First-principles data

Formula; Symmetry; measured; Functional; Remark; Theoretical bandgap energy [eV]
tetragonal Ga2MgSiN4; I-42m; -; HSE06; -; 4.2
hexagonal BiMgCs; P6_3/mmc; -; r²SCAN; without spin-orbit coupling; 0.6
monoclinic Mo2ZnCu2O8; P2_1/c; -; HSE06; -; 2.6
CaPbMgTeO6; P21; -; HSE06; -; 4.2
trigonal Hg2Mg; P-3m1; Hg2Mg (tI6 (MoSi2), I4/mmm): band gap 0 eV (a metal, no gap); r2SCAN+U+rVV10; -; 0.0
orthorhombic CuLa3S5; Pnma; -; HSE06; -; 1.8
tetragonal MnAg2Na4Cl8; P4/nmm; -; HSE06; -; 3.7
Chevrel-phase Mo6PuSe8; R-3; -; r²SCAN; -; 0.0
orthorhombic KGe3P3; Pbam; -; HSE06; -; 1.9
triclinic Sn8Sr8K8HCl38F; P1; -; r2SCAN+rVV10; -; 3.4
orthorhombic Al2MgTe3Se; Aem2; -; HSE06; -; 1.6
monoclinic Ga4CaO7; C2/c; -; HSE06; -; 4.5
tetragonal AlInCu2Te4; I-4; -; r2SCAN+rVV10; -; 1.0
monoclinic AlBiCa2O6; P2_1/c; -; HSE06; -; 3.3
monoclinic Ti15Hf8PdO48; Cm; -; HSE06; -; 3.4
tetragonal AlSr2O3Cl; P4/nmm; -; r2SCAN+rVV10; -; 4.2
orthorhombic Sc4As3Se; Cmmm; -; r²SCAN; -; 0.0
tetragonal Be2GeSiAs4; I-4; -; r²SCAN; -; 0.9
tetragonal Ga2NiCoTh; P4/nmm; -; r²SCAN; -; 0.0
monoclinic K2S11; C2; -; HSE06; -; 2.5
triclinic Zn15InGe15BiSb32; P1; -; HSEsol; -; 0.0
monoclinic TaBiO4; P2/c; TaBiO4 (P-1): band gap 3.06 eV (powder, UV-vis diffuse reflectance); G0W0 with spin-orbit coupling; -; 3.6
trigonal AlGaCaSiN4; P3_1; -; DD-r2SCANH with spin-orbit coupling; -; 4.9
monoclinic Sn4Au4Hf3; Cm; -; HSE06; -; 0.4
orthorhombic Cd2MgLi3Te3Br3; Pmn2_1; -; evGW0; -; 2.8
cubic Ti8Mn6O25; Pm-3m; -; r2SCAN+rVV10; -; 2.4
monoclinic BiNaO3; C2/m; BiNaO3 (R-3): band gap 2.53 eV; HSE06; -; 2.5
tetragonal VTa2O6; P4_2/mnm; -; HSE06; -; 1.4
triclinic Al22GaGdGe6O48; P1; -; r²SCAN; -; 4.1
Ge3I4Br2; P-3m1; -; evGW0; -; 2.6
rhombohedral CuGe8Se8; R3m; -; r2SCAN+rVV10; -; 0.0
orthorhombic BaNaH3; Pnma; -; HSE06; -; 3.5